| Crystal | Symmetry | Case | Functional | Result | experimental value |
|---|---|---|---|---|---|
| Cu2PbTeS2 | Cmc21, No. 36 | - | PBEsol | net magnetic moment μ 0.00 μB per atom | - |
| PaCaLiF8 | I-4, No. 82 | - | r2SCAN | modulus of rigidity (G) 13 GPa; Young's modulus E 35 GPa | - |
| Mo2SrO4 | I41/amd, No. 141 | - | r²SCAN+U | largest atom-resolved magnetic moment 1.77 μB; magnetic polarization J 0.00 T; energy advantage of parallel spin alignment over the best alternative arrangement -42 meV per magnetic atom | - |
| Pd2GdBaP2 | P63/mmc, No. 194 | (0001)-oriented surface | r2SCAN | E_vac − EF 1.97 eV | - |
| In2BaP2 | P63/mmc, No. 194 | - | r²SCAN+rVV10 | bulk elastic modulus 55 GPa | - |
| Mo2VO6 | P42/mnm, No. 136 | - | r²SCANh | theoretical band gap 0.00 eV | - |
| hexagonal Li2O2 | P63/mmc | - | r2SCAN | mean atomic volume 8.0 Å^3/atom | volume = 8.37 Å³/atom (diffraction) |
| 2H-copper scandium oxide | - | - | r2SCAN | net magnetic moment μ 0.00 μB per atom | - |